Within DFT-LDA, Ge4SnO5 (I4, No. 79) (remark: doubtful: it includes the strain energy of another functional's geometry) is found to have an energy of formation of -1.1 eV/atom.
Within r2SCAN meta-GGA, YScRh2Te2 (P-4m2, No. 115) is found to have an energy of formation of -1.2 eV/atom.
CeNi (Cmcm) was studied in RPA@r²SCAN (remark: doubtful: it includes the strain energy of another functional's geometry), where its energy of formation equals -0.3 eV/atom. In experiments on it, the formation enthalpy is -60.6 kJ/mol (CrB type).
Within vdW-DF-C09, In3Al2As2Sb3 (R3m, No. 160) (remark: doubtful: it includes the strain energy of another functional's geometry) is found to have an energy of formation of -0.1 eV/atom.
trititanium aluminide (Ti3Al) (Pm-3n, No. 223) was studied in SG4, where its energy of formation equals -0.2 eV/atom. Experimentally, Ti3Al (P63/mmc) has a formation enthalpy of -100 kJ/mol.
Al3B5Sb5As3 (P3m1) was studied in DFT (PBEsol), where its energy of formation equals 0.3 eV/atom.
Within r2SCAN meta-GGA, Ba2CoZnN2 (Pmmm) (remark: doubtful: it includes the strain energy of another functional's geometry) is found to have an energy of formation of -0.4 eV/atom.
Within SCAN, HgSc4As4Se (R3m) (remark: doubtful: it includes the strain energy of another functional's geometry) is found to have an energy of formation of -0.9 eV/atom.
CaSn2S3 (I4/mmm, No. 139) was studied in r2SCAN meta-GGA, where its energy of formation equals -1.1 eV/atom.
Within PET-OMAD-S (machine-learned potential), KLiTlP (R3m) is found to have an energy of formation of -0.4 eV/atom.
Within MACE-MPA-0 (machine-learned potential), AgLi2LaBi2 (P-3m1) is found to have an energy of formation of -0.6 eV/atom.
Within DFT (PBEsol), PtNiPb2O6 (R3, No. 146) (remark: doubtful) is found to have an energy of formation of -0.8 eV/atom.
Within HSE06 hybrid DFT, Hf3Nb3Ir2 (Pmm2) is found to have an energy of formation of -0.5 eV/atom.
EuCu2Al3 (P6/mmm, No. 191) was studied in r2SCAN meta-GGA, where its energy of formation equals -0.4 eV/atom.
Within r2SCAN meta-GGA, Ti3Te4 (C2/m, No. 12) (remark: doubtful: it includes the strain energy of another functional's geometry) is found to have an energy of formation of -0.8 eV/atom.
WPt6Sn (P4/mmm, No. 123) was studied in DFT (PBEsol), where its energy of formation equals -0.3 eV/atom.
Cd8Pb (I4/mmm, No. 139) was studied in HSE06 hybrid DFT, where its energy of formation equals 0.0 eV/atom.
VRe8 (I4/mmm, No. 139) was studied in DFT (PBEsol), where its energy of formation equals 0.2 eV/atom.
Pd2AgCu3 (I4/mmm) (I4/mmm order with 67% unlike pairs) was studied in DFT (PBEsol), where its energy of formation equals -0.1 eV/atom.
Within PBEsol+D3(BJ), Ca2HgO2I2 (C2/m) is found to have an energy of formation of -2.0 eV/atom.
PdAuAl2 (P4/mmm, No. 123) was studied in TM, where its energy of formation equals -0.5 eV/atom.
FePtAl (P63/mmc, No. 194) was studied in DFT (PBEsol), where its energy of formation equals -0.5 eV/atom.
Within MS-B86bl, LiAg2NbSe4 (P-42m, No. 111) is found to have an energy of formation of -0.6 eV/atom.
NbMoIr2Co4 (Cmmm, No. 65) was studied in BEEF-vdW (remark: doubtful: it includes the strain energy of another functional's geometry), where its energy of formation equals -0.2 eV/atom.